First-principles data

According to r2SCAN+U, Ni11O13Zn2 in Immm, orthorhombic has a volume of 9.2 Å³ per atom. According to r2SCAN, m-LaO4V has a shear modulus of 42 GPa and a Young's modulus of 112 GPa. According to Boltzmann equation in r2SCAN+U, LaMoO3 in Pnma, orthorhombic (temperature: 300) has a mean phonon Γ/ω at 300 K (r2SCAN+U BTE) of 2.21 % and an off-diagonal share of the phonon thermal conductivity at 300 K in an r2SCAN+U BTE calculation of 7.10 %. According to r2SCAN, Ag6CrCl12 in R-3 (remark: the magnetic order is undecided) has a maximum local magnetic moment of 2.67 μB, a Js of 0.07 T, a magnitude of the spin polarization at the Fermi level of 14 % and a magnetic energy difference ΔE = E_other − EFM (lowest-energy other order) of -3 meV per magnetic atom. According to r2SCAN+rVV10, Sb2SrZn2(10-11) in P-3m1, trigonal has an ionization energy of 3.86 eV. According to r2SCAN, TlMoO2(PO4) in Fddd has a magnetic moment per atom of 0.00 μ_B/atom. At the r2SCAN level, chalcopyrite GeMgP2 shows a volume of 22.1 Å³ per atom. At the r2SCAN+rVV10 level, CsGaS2-mC16 shows a shear modulus of 9 GPa and a Young's modulus of 23 GPa. At the phonons alone in r2SCAN, at 300 K level, Ga7Rb in R-3m, rhombohedral shows a r2SCAN electron mean free path at 300 K, including any spin-orbit correction of 10.0 nm and an intrinsic (phonon-limited) resistivity ρe-ph at T = 300 K (r²SCAN plus SOC correction, if any) of 112.49 μΩ·cm. As measured, Co2TiGe (Fm-3m) has a formation enthalpy of -237 kJ/mol, or -0.615 eV per atom (give or take 0.039, at 298 K, by direct synthesis calorimetry). According to r2SCAN, Co2TiGe in Fm-3m has an enthalpy of formation of -0.51 eV per atom. At the r2SCAN, with independent particles level, Co2La4Sn5 in C2/m, monoclinic shows an imaginary part of the film's refractive index at 365 nm of 2.53 and a film refractive index at 365 nm of 2.58. At the r2SCAN level, Ca2CdPd2 in C2/c, monoclinic shows an enthalpy of formation of -0.67 eV per atom. At the HSEsol level, BiGa2S4 in P4/nnc (remark: without LO-TO splitting) shows a highest phonon wavenumber at q = 0 (without LO–TO splitting) of 411 1/cm. According to r2SCAN, Ni2P3V in Pmc21, orthorhombic has a magnetic moment per atom of 0.00 μ_B/atom. According to r2SCAN, ordered Ga1.5Al0.5O3 in P-1, triclinic has a r2SCAN electronic dielectric constant of 3.55. At the r2SCAN level, C15 Fe2Zr(111) shows a specific surface energy of 2.42 J m⁻². According to r2SCAN, Reuss's bound at 300 K, SrGd2O4 in Pnma has a Reuss bulk modulus KR at 300 K (r2SCAN) of 102.2 GPa. At the r2SCAN level, the (211) surface of Fe8Si in I4/mmm shows a work function Φ of 4.00 eV. At the Meep, on r2SCAN+rVV10 with the gap of HSE06 level, As4MgSn2Zn in I-4, tetragonal shows a polarization extinction ratio (PER) of the wire grid at 365 nm of 22.5 dB and a wire-grid transmission for the passed polarisation at 365 nm of 69 %. At the Boltzmann equation in r2SCAN+U level, Mg5Na2O14Si4 in P-1, triclinic shows an off-diagonal share of the phonon thermal conductivity at 300 K in an r2SCAN+U BTE calculation of 23.64 %, a maximum-to-minimum directional phonon thermal conductivity ratio at 300 K from r²SCAN+U of 2.02, a smallest eigenvalue of the κ_lat tensor (r2SCAN+U, T = 300 K) of 2.03 W m-1 K-1, a mean relative phonon linewidth at 300 K (r2SCAN+U) of 2.9 % and a κl,avg (300 K, phonon BTE, r2SCAN+U) of 3.31 W m-1 K-1. At the r2SCAN+rVV10 level, the (102) surface of Li5PSe4Cl2 in Amm2 shows a specific surface energy of 0.38 J m⁻². According to HSE06, β-Hf2O9P2 has a calculated electronic band gap of 6.73 eV. According to a calculation of effective masses (r2SCAN on HSE06's structure, without spin-orbit coupling), Bi2Ca4O9 in P-3c1, trigonal has an absolute CBM offset between spin channels of 0.00 eV, an energy separation to the next conduction band at the CBM of 0.63 eV, a minimum energy spacing between the highest and second-highest valence bands near the band edge of 0.00 eV, a minimum eigenvalue of the hole effective-mass tensor of 2.66 m_0, an effective hole mass mh* along the direction of largest mass of 5.03 m_0 and an energy separation between the VBM and the opposite-spin valence band edge of 0.00 eV. According to the bands' velocities (r2SCAN, with PBEsol's spin-orbit correction), TaBe2B2 in I4/mmm has a plasma frequency (r2SCAN, with any SOC correction) of 7.14 eV. At the r2SCAN level, Ca3O4Zn(010) in Cm, monoclinic shows an ionization energy of 4.18 eV. According to r2SCAN+rVV10, LiNSr(101) in P42/mmc, tetragonal has an ionization energy of 2.09 eV. At the r2SCAN level, lithiated spinel LiMnO2 shows a shear modulus of 72 GPa and a Young's modulus of 178 GPa. According to r2SCAN+rVV10, with independent particles, AsSeTm in P4/nmm, tetragonal (gap: HSE06, wavelength: 248, period: 100, width: 30, height: 225) has a film refractive index at 248 nm of 2.67 and an imaginary part of the film's refractive index at 248 nm of 1.95. According to r2SCAN, CdRuO4 in P2/c has an enthalpy of formation of -1.04 eV per atom. At the r2SCAN level, LaTmO3 in Pnma (remark: 4f moments left out) shows a magnetic moment per atom of 0.00 μ_B/atom. At the HSE06 level, Cu2HgS3SeSi in Cm, monoclinic shows a volume of 20.3 Å³ per atom. According to HSE06, AlNaTe2 in I4/mcm, tetragonal has an enthalpy of formation of -0.81 eV per atom.